{"compound": "Zr2VCo2Cu", "space_group": "P2_1/m", "method": "DFT-PBEsol", "volume [Å³ per atom]": 14.2}
{"compound": "BiAsS4", "space_group": "I-4", "method": "DFT-PBEsol", "volume [Å³ per atom]": 24.1}
{"compound": "Ti4GeC2P", "space_group": "P-6m2", "system": "-1% uniaxial strain along [11-20]", "method": "DFT (r2SCAN)", "volume [Å³ per atom]": 12.9}
{"compound": "Mg2TiO4 (magnesium orthotitanate)", "space_group": "Imma", "system": "-2.4% (010) biaxial strain", "method": "PET-OMAD-S (machine-learned potential)", "volume [Å³ per atom]": 10.4}
{"compound": "LaMnSi2", "space_group": "Cmcm", "method": "DFT-PBEsol", "volume [Å³ per atom]": 18.0, "expt.": "volume 18.86 Å³/atom (293 K, diffraction)"}
{"compound": "Li3TaNb2Co3Al3", "space_group": "P1", "method": "SevenNet-0 (machine-learned potential)", "volume [Å³ per atom]": 13.6}
{"compound": "C9H7N3OTe", "space_group": "P-1", "method": "rVV10", "volume [Å³ per atom]": 11.0}
{"compound": "NiPt3Te4", "space_group": "Fmmm", "system": "+2% (001) biaxial strain", "method": "MACE-MPA-0 (machine-learned potential)", "volume [Å³ per atom]": 26.8}
{"compound": "Au3Ag4In2", "space_group": "C2/m", "method": "vdW-DF3-opt2", "volume [Å³ per atom]": 18.2}
{"compound": "Sn2S3Se", "space_group": "P1", "method": "PET-OMat-S+D3(BJ) (machine-learned potential)", "volume [Å³ per atom]": 23.6}
{"compound": "Ti6NiAl", "space_group": "Pm-3", "system": "-1% biaxial strain in the (001) plane", "method": "hybrid DFT (HSE06)", "volume [Å³ per atom]": 15.5}
{"compound": "KO (potassium peroxide)", "space_group": "Cmce", "method": "DFT (r2SCAN)", "volume [Å³ per atom]": 18.9, "expt.": "volume 19.10 Å³/atom (diffraction)"}
{"compound": "ordered MgSe0.5S0.5", "space_group": "P-4m2", "system": "[100] axis strained uniaxially by -2%", "method": "DFT (r2SCAN)", "volume [Å³ per atom]": 24.1}
{"compound": "RbCuGeF6", "space_group": "P312", "method": "PBE0", "volume [Å³ per atom]": 17.4}
{"compound": "ordered Hf0.25Ti0.75Se2", "space_group": "C2/m", "method": "GFN1-xTB (tight binding)", "remark": "doubtful: it relaxed to a cell whose proportions differ from the given one's by over 8%", "volume [Å³ per atom]": 20.4}
{"compound": "Cr3Co7", "space_group": "C2/m", "method": "DFT-PBEsol", "volume [Å³ per atom]": 10.2}